DFT results

Q: What does r2SCAN give for the Zr-Ti-Zn compound Zr₂TiZn (P4/mmm)?
A: The formation energy is -0.11 eV/atom.

Task: estimate the r2SCAN result for KCsSiO₃ (P1̄).
Answer: formation energy -2.48 eV/atom

Task: estimate the r2SCAN result for palladium tin antimonide (Pd₉Sn₂Sb) (P4/mmm).
Answer: formation energy -0.46 eV/atom

Q: What does r2SCAN give for strontium lanthanum silicide (Sr₃LaSi₈) (P4̄m2)?
A: The formation energy is -0.49 eV/atom.

Task: estimate the r2SCAN+rVV10 result for Ba5Sb9 (Fdd2).
Answer: formation energy -0.88 eV/atom

Task: estimate the r2SCAN result for the Mn-Fe compound MnFe₂ (I4/mmm).
Answer: formation energy 0.10 eV/atom

Q: What does r2SCAN+rVV10 give for sodium copper chloride (NaCuCl₃) (P1̄)?
A: The formation energy is -1.30 eV/atom.

Task: estimate the r2SCAN result for RaLiBS₃ (P2₁/c).
Answer: formation energy -1.47 eV/atom

Q: What does r2SCAN give for Sr2Au4Sn3Ge (P-4m2)?
A: The formation energy is -0.55 eV/atom.

Q: What does r2SCAN give for the Zr-Nb-Zn compound Zr₂NbZn₆ (P6/mmm)?
A: The formation energy is -0.25 eV/atom.

Q: What does r2SCAN give for RbV₃O₁₂Se₂ (P6₃)?
A: The formation energy is -1.95 eV/atom.

Task: estimate the r2SCAN+rVV10 result for C₈H₁₈ClLiN₂O₄ (Fdd2).
Answer: formation energy -0.52 eV/atom

Task: estimate the r2SCAN result for rubidium plutonium vanadium oxide (Rb₂Pu₃VO₁₂) (P1).
Answer: formation energy -2.61 eV/atom

In experiments on AlFe0.5Ni0.5 (alloy, Pm-3m), the formation enthalpy is -89 kJ/mol, or -0.4612 eV/atom (high-temperature direct synthesis calorimetry).
Q: What does r2SCAN give for FeNiAl2 (P4/mmm)?
A: The formation energy is -0.47 eV/atom.

Task: estimate the r2SCAN+rVV10 result for rubidium manganese titanium selenide (RbMnTiSe₃) (P2₁/m).
Answer: formation energy -1.28 eV/atom

Q: What does r2SCAN+rVV10 give for cesium barium lead selenide (Cs₂BaPb₂Se₄) (C2/m)?
A: The formation energy is -1.28 eV/atom.

Q: What does r2SCAN+rVV10 give for C₄H₁₄Br₄N₂Pb (P1̄)?
A: The formation energy is -0.44 eV/atom.

Q: What does r2SCAN give for the La-Y-Pt-Ga compound LaYPt₂Ga₂ (P3̄m1)?
A: The formation energy is -1.14 eV/atom.

Task: estimate the r2SCAN result for TiRuAl (Cmcm).
Answer: formation energy -0.67 eV/atom

Experiment gives PBr5 (Pbcm) a formation enthalpy of -276 kJ/mol (298 K, relative to white phosphorus).
Task: estimate the r2SCAN+rVV10 result for PBr₅ (Pbcm).
Answer: formation energy -0.35 eV/atom

Q: What does r2SCAN+rVV10 give for Fr2PuBr6 (Fm-3m)?
A: The formation energy is -1.86 eV/atom.

Q: What does r2SCAN give for Nb₂Gd₄Na₂K₂O₁₃ (C2/c)?
A: The formation energy is -3.09 eV/atom.

Q: What does r2SCAN give for sodium yttrium silver sulfide (NaY₂AgS₄) (Imma)?
A: The formation energy is -1.83 eV/atom.

Task: estimate the r2SCAN result for Mg3PtIn3 (P63/mmc).
Answer: formation energy -0.34 eV/atom